Simulation summary

We ran PBE0@PBE on the O₂Zr (1 0 0) surface in P4₂/nmc, no. 137 (7.2 Å thick film) and found that its theoretical band-gap energy is 6.19 eV. In the lab, bulk O2Zr (tetragonal, P42/nmc) shows a band gap of 5.8 eV.
When rock-salt SSc in Fm3̄m, no. 225 is calculated with PBEsol, the theoretical band-gap energy is 0.00 eV. Experiment gives it a band gap of 0 eV (metallic, no gap).
We ran PBE0@PBE on BiSb in R3m, no. 160 and found that its theoretical band-gap energy is 0.52 eV.
When the (001) surface of BaH2 in Pnma (3.9 Å film) is calculated with HSEsol, the theoretical band-gap energy is 3.32 eV.